Computed values

formula	space group	functional	volume [Å³ per atom]	measured
YPd4Ge2	P42/mnm	DFT-r2SCAN	17	-
NbFeRh14	P4/mmm	DFT-r2SCAN	14	-
CuSe6F2	P-1	r²SCAN+rVV10	22	-
Sc4Ni2PtCu	R-3m	DFT-r2SCAN	16	-
Ag2CuSiSe4	I-4	DFT-r2SCAN	23	-
AgZn	Cmcm	DFT-r2SCAN	16	AgZn (Pm-3m): volume 15.72 Å³/atom (diffraction)
CuGa4AlTe8	P-42m	r²SCAN+rVV10	30	-
Tl2BaCdF6	P21/c	DFT-r2SCAN	20	-
Sr2PtSnO6	P21/c	DFT-r2SCAN	13	-
KMnInCl4	P21/m	r²SCAN+U+rVV10	29	-
CsAcMo2O8	P-3m1	DFT-r2SCAN	24	-
C10H11BrO	P21	r²SCAN+rVV10	9	volume 9.86 Å³/atom (100 K, diffraction)
C40 NbGe2	-	DFT-r2SCAN	16	-
Mg4NiO4(OH)2	P-3m1	r²SCAN+U+rVV10	9	-
Sr6RhAu3	P21/c	DFT-r2SCAN	34	-
KIrCl6	F-43m	r²SCAN+rVV10	27	-
Bi2CmTiNbO9	P21	DFT-r2SCAN	13	-
YTiO3F	C2/m	DFT-r2SCAN	14	-
RbHgTaBr6	P-31c	r²SCAN+rVV10	37	-
Mg2Ag4Zn5	Fmmm	DFT-r2SCAN	18	-
RbAgGa2Br8	P-3	r²SCAN+rVV10	31	-
Ti2NbMo3	Cmmm	DFT-r2SCAN	16	-
Ba2SbO2Se2	I4/mmm	DFT-r2SCAN	23	-
Ca2MgSbO6	P21/c	DFT-r2SCAN	12	-
W3Al	Cmcm	DFT-r2SCAN	16	-
Sr8NiPd2	C2/m	r²SCAN+rVV10	41	-
LaYRu	P-62m	DFT-r2SCAN	26	-
K2CoSi4O10	P-1	r²SCAN+U	14	-
Cu3ZrS4	Amm2	DFT-r2SCAN	18	-
CaCdMnF6	P42nm	r²SCAN+U	15	-
VMnPtGa	F-43m	DFT-r2SCAN	14	-
ordered In0.75Ga0.25Sb	I-42m	r²SCAN+rVV10	33	-